Crystal & Space group & System & expt. & Theory & Result \\
\hline
NiAl2O4 & I41/amd & P substituting for Al, 1 in 8 & - & GGA-PBEsol & lattice constant a 5.711 Å; lattice constant c 8.003 Å; mean distance from the doped site to its 6 nearest neighbours 1.736 Å; change in volume per atom -0.654 % \\
CoAlSi & P21/m & - & - & r²SCAN & lattice constant a 4.542 Å; lattice constant b 3.863 Å; lattice constant c 4.834 Å \\
zirconium gold carbide Zr$_{2}$AuC & P6$_{3}$/mmc & $\mathrm{Si_{C}}$ center, 1 of 8 replaced & - & r²SCAN & lattice constant a 3.405 Å; lattice constant c 13.91 Å; mean distance from the doped site to its 6 nearest neighbours 2.520 Å; change in volume per atom 2.732 % \\
barium nitride BaN$_{6}$ & P2$_{1}$/m & - & a = 5.448, b = 4.399, c = 9.613 Å (single crystal, single-crystal X-ray diffraction, on the paper's own axes) & r²SCAN & lattice constant a 5.450 Å; lattice constant b 4.390 Å; lattice constant c 9.631 Å \\
Ti$_{2}$SiN & P6$_{3}$/mmc & - & - & r²SCAN & lattice constant a 2.973 Å; lattice constant c 12.78 Å \\
Nb-Mo compound NbMo$_{5}$ & C2/m & $\mathrm{Ta_{Nb}}$ center, 1 of 6 replaced & - & r²SCAN & lattice constant a 9.506 Å; lattice constant b 4.496 Å; lattice constant c 5.484 Å; mean distance from the doped site to its 8 nearest neighbours 2.759 Å; change in volume per atom 0.007 % \\
Sr3Mg2Cu2As4 & P-3m1 & Sc substituting for Mg, 1 in 8 & - & r²SCAN & lattice constant a 4.315 Å; lattice constant c 16.06 Å; mean distance from the doped site to its 4 nearest neighbours 2.628 Å; change in volume per atom 0.404 % \\
1T-HfS$_{2}$ & P-3m1 & $\mathrm{Pd_{Hf}}$ center, 1 of 9 replaced & - & r²SCAN+rVV10 & lattice constant a 3.606 Å; lattice constant c 5.871 Å; mean distance from the doped site to its 6 nearest neighbours 2.439 Å; change in volume per atom -1.491 % \\
Ta-Co compound TaCo$_{3}$ & P6$_{3}$/mmc & $\mathrm{Cu_{Co}}$ center, 1 of 18 replaced & - & r²SCAN & lattice constant a 5.127 Å; lattice constant c 4.125 Å; mean distance from the doped site to its 12 nearest neighbours 2.561 Å; change in volume per atom 0.527 % \\
Zr-Pd-Zn compound Zr$_{3}$PdZn$_{2}$ & P4/mmm & - & - & r²SCAN & lattice constant a 3.332 Å; lattice constant c 9.940 Å; density 7.685 g/cm³; mean distance to the nearest neighbour 2.878 Å; shortest distance between two atoms 2.873 Å \\
hafnium niobium carbide Hf$_{2}$NbC$_{3}$ & P-3m1 & - & - & r²SCAN & lattice constant a 3.236 Å; lattice constant c 7.940 Å \\
MgCd3Te4 & Cm & - & - & r²SCAN & lattice constant a 17.11 Å; lattice constant b 4.621 Å; lattice constant c 7.993 Å \\